First-principles data

Ti<sub>2</sub>N<sub>2</sub>O in No. 36 | PBE+U (remark: doubtful) | hole mass (harmonic mean over directions) 2.083 m_e
Pb<sub>2</sub>SnSe<sub>2</sub>Te in No. 44, (100)-oriented surface, 8.7 Å thick | DFT-PBEsol | surface energy 0.3 J/m2
K2NaTaNb2O9 in Pm | MACE-MPA-0+D3(BJ) (machine-learned potential) | formation energy -2.7 eV/atom
KNa<sub>3</sub>In<sub>4</sub>Te<sub>8</sub> in No. 89 | PBEsol+D3(BJ) (remark: doubtful: it includes the strain energy of another functional's geometry) | energy of mixing from KInTe2 and NaInTe2 in the I4/mcm structure 3.092 meV/atom
TaW<sub>3</sub>Se<sub>8</sub> in No. 25, neutral W interstitial, 24-atom cell, chemical potentials of the pure elements | PET-OMAD-S (machine-learned potential) (remark: doubtful: it includes the strain energy of another functional's geometry) | formation energy 2.8 eV
As<sub>4</sub>P<sub>3</sub>Br<sub>3</sub>, neutral missing P atom (site 2 of 3) in a sheet, 30-atom simulation cell | DFT-PBE (remark: doubtful) | electron affinity 4.8 eV
FeCoNi<sub>6</sub> in No. 123, neutral missing Ni atom (next to 4 Co and 8 Ni), 32-atom simulation cell | DFT-PBEsol | mean outward shift of the defect site's first shell of neighbours -0.028 Å | largest shift of a host atom 0.040 Å
thortveitite-type yttrium disilicate, neutral missing Si atom, 33-atom cell, chemical potentials of the pure elements | SevenNet-l3i5+D3(BJ) (machine-learned potential) | formation energy 15.7 eV
MgSe2 in P63/mmc | rSCAN | density of states within about 0.4 eV of the Fermi level 0.112 states/eV per atom
Ca<sub>3</sub>SiO in No. 74, neutral O interstitial, 30-atom cell, chemical potentials of the pure elements | MACE-MPA-0 (machine-learned potential) | formation energy -4.4 eV
Li<sub>4</sub>BaP<sub>2</sub> in No. 141 | DFT-PBEsol | lattice constant a 4.639 Å | lattice constant c 32.32 Å
SnSSe, sheet | PBE+D3 (remark: doubtful) | ionization energy 6.3 eV
Ta<sub>2</sub>NbSi<sub>6</sub> in No. 21 | PET-OMAD-S (machine-learned potential) | volume 14 Å³/atom
NbVC in No. 11, (010)-oriented surface, 4.5 Å thick | optB88-vdW (remark: doubtful: it includes the strain energy of another functional's geometry) | surface energy 3.1 J/m2
ordered Ge<sub>0.25</sub>Si<sub>0.75</sub>O<sub>2</sub> in No. 5, neutral Cu interstitial, 24-atom simulation cell | DFT-PBEsol | largest shift of a host atom 0.667 Å
Au<sub>5</sub>CuSn<sub>6</sub> in No. 164, (10-10)-oriented surface, 3.7 Å thick | PBE+D3(BJ) | density of states within about 0.2 eV of the Fermi level 0.604 states/eV per atom
cadmium metastannate (CdSnO<sub>3</sub>) in No. 12, (001)-oriented surface, 21.1 Å thick | DFT-PBEsol | surface energy 1.0 J/m2
CsSrICl<sub>2</sub> in No. 99 | DFT-PBE (remark: doubtful: the cell and its end members may not have kept one structure) | energy of mixing from CsSrCl3 and CsSrI3 in the P1 structure -9.410 meV/atom
Bi<sub>2</sub>Te<sub>2</sub>Se in No. 166, (0001) biaxial strain ε<sub>∥</sub> = -1%, ordered-cell indexing | PBE+D3(BJ) | lattice constant a 4.255 Å | lattice constant c 29.93 Å; vs measured: unstrained Bi2Te2Se (tetradymite type, R-3m): a = 4.28, c = 29.86 Å (hexagonal axes)
indium monosulfide (InS), atomically thin sheet | DFT-PBEsol | electron affinity 4.5 eV
CuCrF4 in Cmmm, (100) surface, 10.1 Å film | DFT-PBE | surface energy 0.7 J/m2
AuHg<sub>3</sub>SO in No. 25 | rSCAN (remark: doubtful: it includes the strain energy of another functional's geometry) | energy of mixing from AuHg3O2 and AuHg3S2 in the Pmma structure 14.44 meV/atom
YScTaNbO<sub>8</sub> in No. 3 | r2SCAN+D3(BJ)-ATM | volume 12 Å³/atom
BeZn<sub>2</sub>F<sub>6</sub> in No. 21 | SevenNet-l3i5+D3(BJ) (machine-learned potential) | highest zone-centre vibration of the computed cell 836.0 cm⁻¹
MnPtTe<sub>2</sub> in No. 164, (10-10)-oriented surface, 14.8 Å thick | DFT-PBE | net magnetic moment 1.0 μB/atom
TaWGe<sub>2</sub>Si<sub>2</sub> in No. 12 | MACE-MPA-0 (machine-learned potential) | formation energy -0.2 eV/atom
In<sub>2</sub>TeS<sub>2</sub> in No. 9 | DFT-PBEsol | density 4.871 g/cm³ | mean distance to the nearest neighbour 2.511 Å | lattice constant a 7.105 Å | lattice constant b 12.03 Å | lattice constant c 7.117 Å | β of the conventional cell 109.3 °
B2 PtAl in Pm-3m, (110) surface, 4.3 Å film | DFT (LDA) | surface energy 1.6 J/m2
hafnium ditelluride (HfTe<sub>2</sub>) in No. 164, atomically thin sheet, 3 monolayers | DFT (LDA) | work function 5.0 eV
C14 Laves phase BaMg<sub>2</sub>, (10-10)-oriented surface, 5.7 Å thick | SevenNet-0 (machine-learned potential) | surface energy 0.2 J/m2
Ni3Ga4 in C2/m, (001) surface, 13.9 Å film | DFT-PBE | mean distance to the nearest neighbour 2.414 Å | distance between the film's outermost nuclei 12.21 Å | shortest distance between two atoms 2.376 Å
2H β-gallium selenide, atomically thin sheet, 3 monolayers | rev-vdW-DF2 | ionization energy 5.5 eV; vs measured: GaSe (P-6m2): ionisation energy 5.4 eV (ultraviolet photoemission in ultrahigh vacuum)